With DFT (PBEsol), we obtain for HgZnSTe [P3m1] (-0.75% biaxial strain in the (0001) plane) an energy relative to the unstrained cell of 1.130 meV/atom and a mean in-plane stress, positive in tension of -0.758 GPa.
With r2SCAN+rVV10, we obtain for trigonal GeGa₄Te₇ [P3̄m1, #164] a density of states within about 0.4 eV of the Fermi level of 0.367 states/eV per atom.
Calculations on trigonal ordered SnS₁.₇₅Se₀.₂₅ [P3m1, #156] with PBE+D3(BJ) yield a mean electron mass of 0.35 m_e.
Calculations on trigonal SnSSe [P3̄m1, #164] (biaxial ε∥ = -1.6%, (0001) plane) with DFT-LDA yield an energy relative to the unstrained cell of 5.456 meV/atom and a mean in-plane stress, positive in tension of -2.338 GPa.
With LDA (VWN), we obtain for trigonal ordered Mg₀.₅Zn₀.₅O [P3m1, #156] (biaxial ε∥ = +1.2%, (0001) plane) a theoretical smallest direct gap of 1.653 eV. In experiments on Mg0.5Zn0.5O (alloy, P63mc), the band gap is 4.5 eV (film).
With DFT (PBE), we obtain for monoclinic GaScO₃ [C2/m, #12] (at the lattice parameters of GaAlO₃) a theoretical smallest direct gap of 4.282 eV.
With PBE0@PBE, we obtain for a nanosheet of ordered PbS₀.₅Se₀.₅ (strained +1.5% along both in-plane axes) (remark: doubtful) an electron affinity of 2.7 eV.
Calculations on a nanosheet of GaTe (strained +3% along both in-plane axes) with DFT (r2SCAN) yield an electron affinity of 3.9 eV.
With DFT (PBEsol), we obtain for BiRuO3 [R3c] a lattice constant a of 5.734 Å, a lattice constant c of 12.41 Å, a density of 10.09 g/cm³, a mean distance to the nearest neighbour of 2.098 Å, a shortest distance from Bi to its first shell of neighbours of 2.358 Å and a longest distance from Bi to its first shell of neighbours of 2.447 Å.
With DFT (r2SCAN), we obtain for orthorhombic VSnS₄ [Cmmm, #65] a net moment of 0.2 μB/atom.
Calculations on tetragonal ThNi₂Ge₂ [I4/mmm, #139] (biaxial ε∥ = +1.5%, (001) plane) with AM05 yield a volume of 17 Å³/atom.
With GLLB-SC, we obtain for BaZnF4 [Cmc21] a theoretical band gap of 8.4 eV.
With MACE-MPA-0 (machine-learned potential), we obtain for cubic perovskite BaMoO₃ ((110) in-plane biaxial strain of +3%, no out-of-plane cell relaxation) (remark: without LO-TO splitting) a top optical phonon of 391 cm-1.
Calculations on C15 HfNi2 [Fd-3m] with DFT (PBEsol) yield a density of states within about 0.2 eV of the Fermi level of 0.621 states/eV per atom.
Calculations on tetragonal BaSnHf₂O₆ [P4/mmm, #123] with DFT (PBEsol) yield an elastic constant C33 of 353.8 GPa, an elastic constant C44 of 72.69 GPa, a Poisson's ratio (Hill average) of 0.275, a longitudinal speed of sound in a polycrystal of 6.004 km/s, a transverse speed of sound in a polycrystal of 3.344 km/s and an elastic Debye temperature of 459.5 K.
With DFT-LDA, we obtain for hexagonal ordered Ge₀.₇₅Sn₀.₂₅ [P6̄m2, #187] an energy of formation of 0.3 eV/atom.